{"compound": "PdLa2O4", "space_group": "Cmce", "method": "PBE", "atomic volume [A^3/atom]": 15, "lab value": "PdLa2O4 (I4/mmm): volume 14.82 Å³/atom (diffraction)"}
{"compound": "ordered BePbAs1.5P0.5", "space_group": "R3m", "method": "PBEsol", "ΔHf [eV atom⁻¹]": 0.1}
{"compound": "YSc2N3", "space_group": "P-3m1", "method": "PBE", "remark": "doubtful", "GH [GPa]": 135.6, "Hill-averaged Young's modulus [GPa]": 325.4, "c11 [GPa]": 361.7, "c12 [GPa]": 93.11, "c13 [GPa]": 84.85, "c33 [GPa]": 379.3}
{"compound": "In2Ni3Au", "space_group": "P-6m2", "method": "MACE-MPA-0 (machine-learned potential)", "remark": "without LO-TO splitting", "highest optical phonon frequency at Γ [cm-1]": 226}
{"compound": "NiCo6Ru", "space_group": "Pm", "method": "PBEsol", "atomic volume [A^3/atom]": 11}
{"compound": "sphalerite (zinc sulphide)", "system": "-0.8% uniaxial strain along [001]", "method": "PBE", "reciprocal of the direction-averaged inverse hole effective mass [m_0]": 0.365, "strain energy [meV atom⁻¹]": 0.249, "σ_uniaxial (tensile > 0) [GPa]": -0.444, "lab value": "unstrained ZnS (zincblende, F-43m): hole mass 0.59 m_e (300 K)"}
{"compound": "cadmium sulphide", "space_group": "P-6m2", "method": "SevenNet-0 (machine-learned potential)", "remark": "doubtful: it includes the strain energy of another functional's geometry", "ΔHf [eV atom⁻¹]": -0.4, "lab value": "CdS (α, wurtzite, P63mc): formation enthalpy -34.5 kcal/mol (298 K)"}
{"compound": "iron triantimonide skutterudite", "system": "-0.8% uniaxial strain along [111]", "method": "PBE", "average DOS within approximately ±0.4 eV of the Fermi level [states/eV per atom]": 0.735, "spin polarisation near the Fermi level [%]": -68.47, "maximum site-projected spin moment [μB]": 1.006, "strain energy [meV atom⁻¹]": 0.451, "σ_uniaxial (tensile > 0) [GPa]": -0.731}